formula  symmetry  case  theory  remark  result  lab value
monoclinic GeSi3TiV (100) surface  C2  d_slab = 4.2 Å  WC  doubtful: it includes the strain energy of another functional's geometry  surface energy per unit area 1.77 J m-2  -
cubic Ge5Si3  P-43m  -  WC  doubtful: it includes the strain energy of another functional's geometry  ΔH_mix from the Fd-3m end members Si and Ge 14.18 meV atom⁻¹  -
Ga2Al2P3As  Cm  (010) surface, 9.8 Å film  HSE06@PBE  -  ionization energy 5.95 eV  -
hexagonal PbTi3 (0001) surface  P6_3/mmc  d_slab = 9.5 Å  EAM (force field)  -  surface energy per unit area 0.85 J m-2  -
hexagonal HSeY  P-6m2  neutral vacant Se site (VSe), 24-atom supercell  PBEsol  -  average displacement of first-nearest-neighbor atoms away from the defect site -0.042 Å; maximum change in position of a host atom 0.100 Å  -
trigonal AsIn3P2  P-3m1  Se substitutional on P (SeP), 1 out of 8  LDA  doubtful: it includes the strain energy of another functional's geometry  substitution energy -1.09 eV  -
trigonal BiGaNiZn (11-20) surface  P3m1  d_slab = 8.1 Å  RPBE  -  vacuum work function 3.85 eV  -
rhombohedral SbScSnTe4  R3m  nanosheet, 1-layer slab  rev-vdW-DF2  doubtful  ionization energy 4.62 eV  -
orthorhombic Cd4S2SeTe  Pmm2  Sb substitutional on Se (SbSe), 1 out of 4  r2SCAN  -  total spin magnetic moment of the cell 1 μB; largest local magnetic moment (spin contribution) 0.245 μB  -
chalcopyrite copper gallium selenide (110) surface  -  d_slab = 4.0 Å  MS2  -  E_vac − E_CBM 3.55 eV  CuGaSe2 (I-42d): electron affinity = 4 eV
pyrite copper disulfide (001) surface  -  d_slab = 11.4 Å  PBEsol  -  vacuum work function 5.15 eV  -
trigonal AlGaN2  P3m1  neutral vacant Al site (VAl) (site 3 of 3), 48-atom supercell  PBE  -  average displacement of first-nearest-neighbor atoms away from the defect site 0.234 Å; maximum change in position of a host atom 0.252 Å  -
monoclinic AlN4Sc3  C2/m  neutral vacant Al site (VAl), 32-atom supercell  PBE  doubtful: the moment doesn't fit the electron count, so bands are partly filled on this k-mesh  calculated maximum gap around the Fermi energy 0.638 eV; calculated highest occupied to lowest unoccupied eigenvalue gap 0.000 eV  -
rhombohedral GaInSSe  R3m  I substitutional on S (IS) (next to 3 In), 1 out of 8  rev-vdW-DF2  doubtful  total spin magnetic moment of the cell 0.072 μB; largest local magnetic moment (spin contribution) 0.003 μB  -
tetragonal Ba2HfO6Zr  P4/mmm  Ca substitutional on Ba (CaBa), 1 out of 6  r2SCAN  -  a 4.174 Å; cell length c 8.339 Å; volume change per atom -0.891 %  -
t-hafnia (100) surface  -  d_slab = 10.8 Å  PBEsol  -  ionization energy 5.95 eV  -
monoclinic AlGa3N4  Pm  -  r²SCAN+D3(BJ)  -  calculated E_gap 2.92 eV  Al0.25Ga0.75N (alloy): optical gap = 4.2 eV (film, nanostructure, 10 K, approximate absorption edge, waveguide layer in GaN quantum dot heterostructure, photoluminescence excitation)
tetragonal Cu2Sb2Sr (100) surface  P4/nmm  d_slab = 9.0 Å  r2SCAN  -  average distance from each atom to its closest neighbor 2.728 Å; film thickness (nucleus to nucleus) 7.306 Å; minimum distance between any two atoms 2.552 Å  -
SiGe  Pnma  (100) surface, 9.8 Å film, hydrogen-capped  PBE  -  E_vac − E_CBM 3.81 eV  -
rocksalt lanthanum antimonide  Fm-3m  neutral vacant Sb site (VSb), 32-atom supercell  PBEsol  -  average displacement of first-nearest-neighbor atoms away from the defect site 0.069 Å; maximum change in position of a host atom 0.069 Å  -
orthorhombic Cu2Y  Imma  neutral vacant Cu site (VCu), 24-atom supercell  LDA  -  electronic density of states near the Fermi level (within about 0.4 eV) 0.635 states/eV per atom  -
tetragonal BaBrCl (100) surface  P4/nmm  d_slab = 9.9 Å  PBE0@PBE  -  calculated Eg^dir 6.673 eV  -
L12 AuPd3 (111) surface  -  d_slab = 11.3 Å  PBEsol  -  average distance from each atom to its closest neighbor 2.763 Å; film thickness (nucleus to nucleus) 9.186 Å; minimum distance between any two atoms 2.758 Å  -
α-aluminum oxide  -  -  r2SCAN  -  calculated Eg^dir 6.997 eV  band gap = 8.8 eV (α, 300 K)
orthorhombic TaW  Cmm2  -  LDA  -  electronic density of states near the Fermi level (within about 0.2 eV) 0.706 states/eV per atom  -
fcc cobalt  -  -  PBE  -  DOS(EF) 1.210 states/eV per atom; average Fermi velocity 3.773 10⁵ m/s; spin polarisation of the electronic states near the Fermi level -74.55 %; largest local magnetic moment (spin contribution) 1.758 μB  Co (cubic close-packed (fcc), nanocrystalline, Fm-3m): ordered moment = 1.8 μB (film, 21.6 nm, for Co, 300 K, SQUID magnetometry)
monoclinic AgCu2Ni  P2_1/m  -  BLYP  doubtful: it includes the strain energy of another functional's geometry  formation enthalpy 0.21 eV per atom  -
Ta2NiS5  Cmcm  sheet, 1 layer  PET-MAD-S 1.6+D3(BJ) (machine-learned potential)  -  cleavage energy Ecl 0.41 J m-2  -
monoclinic Ba2O3Zn (001) surface  C2/c  d_slab = 18.7 Å  LDA  -  ionization energy 3.80 eV  -
tetragonal GeSi3  P-4m2  -  revTPSS  -  volume per atom 20.8 Å^3/atom  -
AlGaMgO4  R3m  (11-20) surface, 6.3 Å film  PBE  -  average distance from each atom to its closest neighbor 1.867 Å; film thickness (nucleus to nucleus) 5.561 Å; minimum distance between any two atoms 1.791 Å  -
trigonal antimony sulfide (Sb2S3)  P-3m1  nanosheet, 2 layers thick  HSE06@PBE  -  ionization energy 5.83 eV  -